Calculated properties

Task: estimate the DFT-PBEsol result for Cu-site Fe in CoPtPdCu (space group P4mm, no. 99) (1 in 8).
Answer: DOS near EF (about ±0.4 eV) 0.884 states/eV per atom, spin polarisation near the Fermi level -52.37 %, net μ_spin per cell 23.7 μ_B and maximum site-projected spin moment 3.144 μ_B

Q: What does DFT-PBEsol give for Fe3Co4Ni5 (space group P-4m2, no. 115)?
A: The a-axis lattice constant is 3.485 Å and the c is 10.45 Å.

Task: estimate the HSE06@PBE result for the Al2GaP2As (010) surface (space group Imm2, no. 44) (3.9 Å film).
Answer: ionisation energy 6.12 eV

Q: What does DFT-PBEsol give for PdPt2Ni5 (space group Cmmm)?
A: The magnetization M is 0.53 μ_B/atom.

Task: estimate the DFT-HSE06 result for Nb8Ir (space group Fmmm, no. 69).
Answer: DOS near EF (about ±0.4 eV) 0.732 states/eV per atom

Task: estimate the DFT-PBEsol result for Pd substituting for Ni (next to 10 Ni and 2 Rh) in RhNi7 (space group Fm-3m) (1 in 28).
Answer: a-axis lattice constant 7.067 Å, mean dopant-site bond length (CN = 12) 2.542 Å and relative change in volume per atom 1.341 %

Task: estimate the WC result for CoPt5 (space group P-62m, no. 189).
Answer: DOS near EF (about ±0.2 eV) 1.492 states/eV per atom, spin polarisation near the Fermi level -38.64 % and maximum site-projected spin moment 2.098 μ_B

Q: What does DFT (LDA) give for Cs4RhO4 (space group I4/m) (remark: not the ground state)?
A: The maximum site-projected spin moment is 1.510 μ_B.

Task: estimate the DFT-HSE06 result for CaLaPd4Ge2 (space group P-6m2).
Answer: calculated VBM–CBM gap 0.00 eV

Task: estimate the DFT-r2SCAN result for K3VO4 (space group I-42m, no. 121).
Answer: V/N 20.1 Å^3/atom
Experimentally, it has a volume of 17.82 Å³/atom (diffraction).

Q: What does DFT-r2SCAN give for ZrNbZn6 (space group P4/mmm, no. 123)?
A: The a-axis lattice constant is 3.970 Å and the c is 7.930 Å.

Q: What does DFT-r2SCAN give for Cd3Zn2Te4Se (space group Cm, no. 8)?
A: The hole effective mass (harmonic mean over directions) is 0.227 m_0, the GH is 17.78 GPa, the VRH Young's modulus is 47.19 GPa, the mixing energy relative to Cd3Zn2Se5 and Cd3Zn2Te5 in the Cm structure is 13.82 meV/atom, the ν_VRH is 0.327 and the longitudinal wave speed cL in a polycrystal is 3.496 km s⁻¹.